Computed values

Task: estimate the PET-OMat-S (machine-learned potential) result for NaTl-type ZnLi.
Answer: volume 14.6 Å^3/atom
When it is measured, the volume is 15.14 Å³/atom (diffraction).

Task: estimate the MACE-MPA-0 (machine-learned potential) result for WMoGe2 (P-3m1).
Answer: volume 15.7 Å^3/atom

Task: estimate the PBEsol+D3 result for AgCuLi$_2$S$_2$ (P-4m2).
Answer: volume 15.3 Å^3/atom

Q: What does PET-OMAD-S (machine-learned potential) give for ordered GaAlSe$_{1.5}$S$_{1.5}$ (Cm)?
A: The volume is 20.3 Å^3/atom.

Q: What does DFT (PBE) give for PtRuGeSi (P2$_1$)?
A: The volume is 14.4 Å^3/atom.

Q: What does PET-OMAD-S (machine-learned potential) give for Sr4TeSe3 (Pm-3m)?
A: The volume is 31.4 Å^3/atom.

Q: What does PET-MAD-S 1.6 (machine-learned potential) give for Cd3F2Br4 (I4/mmm)?
A: The volume is 30.1 Å^3/atom.

Q: What does DFT-LDA give for HfCl4 (P2/c)?
A: The volume is 24.3 Å^3/atom.
As measured, HfCl4 (P2/c) has a volume of 27.35 Å³/atom (diffraction).

Q: What does DFT-LDA give for cubic TaNaO$_3$?
A: The volume is 12.0 Å^3/atom.
In the lab, it shows a volume of 12.15 Å³/atom (diffraction).

Task: estimate the optB88-vdW result for zinc-blende CdTe (F-43m).
Answer: volume 36.6 Å^3/atom
Measurements on it find a volume of 34.01 Å³/atom (diffraction).

Q: What does SevenNet-0+D3(BJ) (machine-learned potential) give for rh-In$_2$O$_3$?
A: The volume is 13.1 Å^3/atom.
In the lab, In2O3 (R-3c) shows a volume of 12.61 Å³/atom (diffraction).

Task: estimate the DFT (r2SCAN) result for Li$_4$SO (P4/mmm).
Answer: volume 11.5 Å^3/atom

Q: What does DFT (PBEsol) give for Al$_2$Ni (Immm)?
A: The volume is 13.1 Å^3/atom.

Q: What does PET-OMAD-S (machine-learned potential) give for ordered Si$_{0.125}$Ge$_{0.875}$ (R3)?
A: The volume is 20.4 Å^3/atom.

Task: estimate the DFT (PBEsol) result for ordered Cs$_{0.5}$K$_{0.5}$F (P4/mmm).
Answer: volume 23.0 Å^3/atom

Q: What does SCAN give for Hf$_5$ZrC$_6$ (C2/m)?
A: The volume is 12.4 Å^3/atom.

Task: estimate the revPBE result for BaPbHfZrO6 (Pmmm).
Answer: volume 15.0 Å^3/atom

Q: What does PET-OMAD-S (machine-learned potential) give for TaCu (R-3m)?
A: The volume is 15.0 Å^3/atom.

Task: estimate the DFT (PBEsol) result for HfTiCN (R-3m).
Answer: volume 10.8 Å^3/atom

Q: What does DFT (PBE) give for mohite (SnCu$_2$S$_3$)?
A: The volume is 20.6 Å^3/atom.
In experiments on it, the volume is 20.11 Å³/atom (diffraction).

Task: estimate the PET-OMat-S (machine-learned potential) result for HfZrTiCN2 (Amm2).
Answer: volume 11.5 Å^3/atom

Task: estimate the DFT (r2SCAN) result for ordered Al$_{0.25}$In$_{0.5}$Ga$_{0.25}$N (Cm).
Answer: volume 13.1 Å^3/atom

Q: What does DFT (PBE) give for AlW$_2$N (P6$_3$/mmc)?
A: The volume is 13.0 Å^3/atom.

Q: What does PET-OMat-S (machine-learned potential) give for cubic perovskite AlLaO$_3$?
A: The volume is 11.1 Å^3/atom.
Experimentally, it has a volume of 11.08 Å³/atom (diffraction).

Q: What does DFT (PBEsol) give for Ca4PSbO (I4mm)?
A: The volume is 23.2 Å^3/atom.

Task: estimate the PET-OMat-S (machine-learned potential) result for MgSiN$_2$ (R3m).
Answer: volume 11.1 Å^3/atom

Q: What does PET-OMAD-S+D3(BJ) (machine-learned potential) give for ordered Sn$_{0.5}$Ge$_{0.5}$C (Cm)?
A: The volume is 13.5 Å^3/atom.

Q: What does GFN1-xTB (tight binding) give for 3C-SiC?
A: The volume is 11.3 Å^3/atom.
In experiments on it, the volume is 10.35 Å³/atom (diffraction).

Q: What does DFT (PBE) give for ordered Mg$_{0.25}$Zn$_{0.75}$Sn$_{0.5}$Si$_{0.5}$N$_2$ (C2)?
A: The volume is 12.2 Å^3/atom.

Task: estimate the SevenNet-l3i5 (machine-learned potential) result for ordered In$_{0.75}$Al$_{0.25}$N (Cm).
Answer: volume 14.6 Å^3/atom

Q: What does DFT-LDA give for spinel Ni$_2$ZnO$_4$?
A: The volume is 9.4 Å^3/atom.

Q: What does r²SCAN+rVV10 give for Ca$_3$NP (Pm-3m)?
A: The volume is 20.7 Å^3/atom.
Experimentally, Ca3NP (Pm-3m) has a volume of 21.16 Å³/atom (diffraction).